Calculated properties

PBE+D3(BJ) run on NbMo3S8 (Imm2) finished: longest distance from Nb to its first shell of neighbours = 2.444 Å
PBEsol run on Ba3GeO4 (Pm-3m) finished: lowest optical phonon at the zone centre (negative if imaginary) = -356.3 cm⁻¹
PBEsol run on CsRbGa6 (Cm), +3.6% shear strain between [010] and [100] finished: energy relative to the unstrained cell = 2.636 meV/atom, shear stress = 0.931 GPa
PBE+D3(BJ) run on CuSn3O4 (P4mm), +1.6% biaxial strain parallel to (001) finished: volume = 16.6 Å³ per atom
mBJ run on BaSrHf2O6 (Fm-3m) (remark: doubtful: the cell's symmetry or starting geometry may have kept it from a lower structure) finished: mean electron effective mass = 0.56 electron masses
PBEsol run on PbZrO3 (P4mm) finished: lowest optical phonon at the zone centre (negative if imaginary) = -57.10 cm⁻¹, mean electronic relative permittivity = 6.199, long-wavelength refractive index (mean over directions) = 2.490, birefringence (extraordinary less ordinary index) = -0.073 [experiment: PbZrO3 (Pbam): electronic permittivity = 4.8, refractive index = 2.16 (at 589 nm, least principal value)]
PBEsol run on PbSrTi2O6 (P4mm) (remark: doubtful) finished: mean electron effective mass = 0.63 electron masses
WC run on InGaAl2N4 (P3m1), -1% biaxial strain parallel to (0001) finished: theoretical smallest direct gap = 1.158 eV
GFN1-xTB (tight binding) run on NbW3Se8 (P-6m2) finished: elastic constant C33 = 88.58 GPa, elastic constant C44 = 9.57 GPa
HSE03 run on AgCrSe2 (R3m), (10-11)-layered antiferromagnetic order finished: theoretical band gap = 0.92 eV [experiment: AgCrSe2 (ordered layered phase, R3m): band gap = 0.5 eV (single crystal, optical conductivity from reflectivity)]
rev-vdW-DF2 run on Sn4SSeTe6 (P3m1) finished: formation energy = -0.07 eV per atom
PBEsol run on NaMgGaO3 (C2/c) finished: theoretical band gap = 2.20 eV
LDA run on Ti2NiCu (P21/m), -0.75% uniaxial strain along [001] finished: density of states within about 0.2 eV of the Fermi level = 0.676 states/eV per atom, energy relative to the unstrained cell = 0.406 meV/atom, uniaxial stress, positive in tension = -1.388 GPa
r2SCAN run on CuCd2GaS4 (I-42m) finished: mean electron effective mass = 0.15 electron masses
optB88-vdW run on Mg7S4Se3 (R3m) finished: formation energy = -1.56 eV per atom
LDA run on Ge3Si5C4 (P3m1), at 1.5 GPa finished: density of states within about 0.4 eV of the Fermi level = 0.233 states/eV per atom
PBE run on Sr3HfTi2O9 (P4/mmm), at 4 GPa finished: mean electron effective mass = 0.64 electron masses
r2SCAN run on W3Ge2Si4 (Cm), +0.75% biaxial strain in the (001) plane finished: theoretical band gap = 0.00 eV
LDA run on TaNbC (P3m1), +3% biaxial strain parallel to (10-10) (remark: doubtful: the k-mesh, or the interpolation on it, may be too coarse) finished: density of states within about 0.2 eV of the Fermi level = 0.322 states/eV per atom
LDA run on ReSTe (P-6m2) (remark: doubtful: it includes the strain energy of another functional's geometry) finished: formation energy = -0.11 eV per atom
PBE run on MnCoPt (P3m1) finished: net magnetic moment = 1.79 μB per atom
PBE run on Cd5Zn3Te8 (Cm) finished: theoretical smallest direct gap = 0.693 eV
PBEsol run on LiCo6N4 (P-6m2) finished: theoretical band gap = 0.00 eV
SevenNet-l3i5 (machine-learned potential) run on Ta3VO10 (Pm), -0.8% biaxial strain parallel to (001) finished: volume = 13.7 Å³ per atom